{"formula": "ordered Sn₀.₅Ge₀.₅O", "sg": "Aem2, No. 39", "xc": "HSE06@PBE", "calculated band gap [eV]": 2.3}
{"formula": "HfGe₂SiO₈", "sg": "C2/m, No. 12", "case": "lattice parameters set to HfTi₂SiO₈ values", "xc": "PBEsol", "calculated band gap [eV]": 1.8}
{"formula": "Be₃Cd₅Te₈", "sg": "Cm, No. 8", "xc": "PBE", "calculated band gap [eV]": 1.1}
{"formula": "V₃NbO₈", "sg": "Cmmm, No. 65", "case": "sheared by +6.75% between the [001] and [100] axes", "xc": "PBE", "calculated band gap [eV]": 0.0}
{"formula": "ordered Sc₀.₅Ga₀.₅N", "sg": "R-3m, No. 166", "xc": "HSEsol", "calculated band gap [eV]": 2.6}
{"formula": "nickel monoxide (NiO)", "sg": "R-3m, No. 166", "case": "sheared by +3.6% between the [11-20] and [1-100] axes", "experiment": "unstrained NiO (R-3m): band gap = 4.0 eV (powder, O K-edge x-ray emission and absorption)", "xc": "PBE", "remark": "doubtful", "calculated band gap [eV]": 0.9}
{"formula": "SnHfO₄", "sg": "P4/mmm, No. 123", "xc": "PBE0", "calculated band gap [eV]": 3.0}
{"formula": "SnHfS₄", "sg": "Cmmm, No. 65", "xc": "SCAN", "calculated band gap [eV]": 0.0}
{"formula": "ordered CdS₀.₂Se₀.₈", "sg": "R3m, No. 160", "case": "+3% biaxial strain parallel to (001)", "xc": "HSE06", "remark": "doubtful: the step to a band edge, which was taken from another method's bands, may not hold here", "calculated band gap [eV]": 1.4}
{"formula": "MoCrN₂", "sg": "P3m1, No. 156", "case": "-1% [1-100] uniaxial strain", "xc": "LDA", "calculated band gap [eV]": 0.0}
{"formula": "Ca2TeO5", "sg": "C2/c", "xc": "HSE06@PBE", "calculated band gap [eV]": 4.3}
{"formula": "ScGa2AlO6", "sg": "R3", "xc": "PBEsol", "calculated band gap [eV]": 3.4}
{"formula": "LaAg5", "sg": "P6/mmm", "xc": "RPBE", "calculated band gap [eV]": 0.0}
{"formula": "NaCl-type caesium chloride", "experiment": "CsCl (Pm-3m): band gap = 8.3 eV", "xc": "HSE06@PBE", "calculated band gap [eV]": 6.2}
{"formula": "alpha-quartz germanium oxide", "experiment": "band gap = 6.6 eV (hexagonal, quartz type)", "xc": "B3LYP", "calculated band gap [eV]": 5.6}
{"formula": "Y₄LaP₅", "sg": "R-3m, No. 166", "xc": "PBE", "calculated band gap [eV]": 0.0}
{"formula": "SrIr2", "sg": "Fd-3m", "case": "-3.6% uniaxial strain along [111]", "experiment": "unstrained SrIr2 (Fd-3m): band gap = 0 eV (a metal, no gap)", "xc": "PBEsol", "calculated band gap [eV]": 0.0}
{"formula": "InCu₂ScO₄", "sg": "C2/m, No. 12", "case": "-2% biaxial strain parallel to (001)", "xc": "PBEsol", "calculated band gap [eV]": 1.3}
{"formula": "WMoP3Bi", "sg": "Cm", "xc": "BLYP", "calculated band gap [eV]": 0.0}
{"formula": "TiMg₇", "sg": "P-6m2, No. 187", "case": "+0.75% biaxial strain parallel to (0001)", "xc": "PBE", "calculated band gap [eV]": 0.0}
{"formula": "wurtzite aluminium phosphide", "sg": "P6₃mc, No. 186", "case": "-2.4% biaxial strain parallel to (11-20)", "experiment": "unstrained AlP (F-43m): band gap = 2.43 eV", "xc": "PBE0@PBE", "calculated band gap [eV]": 2.8}
{"formula": "AgNaCl₂", "sg": "P4/mmm, No. 123", "case": "+0.8% biaxial strain parallel to (110)", "xc": "PBEsol", "calculated band gap [eV]": 1.2}
{"formula": "germanium monophosphide (GeP)", "case": "two-dimensional crystal, biaxial in-plane strain ε = -1%", "xc": "LDA", "calculated band gap [eV]": 1.6}
{"formula": "ordered Cd₀.₅Hg₀.₅Te", "sg": "P3m1, No. 156", "xc": "B3PW91", "calculated band gap [eV]": 1.0}
{"formula": "CsNaF2", "sg": "P4/mmm", "xc": "GW (G₀W₀@PBE)", "calculated band gap [eV]": 7.1}
{"formula": "yttrium orthoniobate (YNbO₄)", "sg": "P2₁, No. 4", "experiment": "YNbO4 (monoclinic fergusonite, C2/c): band gap = 4.55 eV (powder, UV-vis diffuse reflectance)", "xc": "HSE06@PBE", "calculated band gap [eV]": 4.6}
{"formula": "W₂Hf₃Si₃", "sg": "P6₃/mcm, No. 193", "xc": "optB88-vdW", "calculated band gap [eV]": 0.0}
{"formula": "PbSiC₂", "sg": "P6₃mc, No. 186", "xc": "r2SCAN", "calculated band gap [eV]": 0.8}
{"formula": "Ti₂CaBaO₆", "sg": "Pm, No. 6", "case": "lattice parameters set to BaSrTi₂O₆ values", "xc": "r2SCAN", "calculated band gap [eV]": 2.6}
{"formula": "sodium manganese(III) oxide (NaMnO₂)", "sg": "P-1, No. 2", "xc": "PBE+U", "calculated band gap [eV]": 1.9}
{"formula": "ordered Sn₀.₅Ge₀.₅Se", "sg": "R-3m, No. 166", "xc": "HSE06", "remark": "doubtful: the gap is so narrow that the bands may be crossed or inverted", "calculated band gap [eV]": 0.0}
{"formula": "ordered RuGe₀.₂₅Si₀.₇₅", "sg": "R3, No. 146", "xc": "PBEsol", "calculated band gap [eV]": 0.2}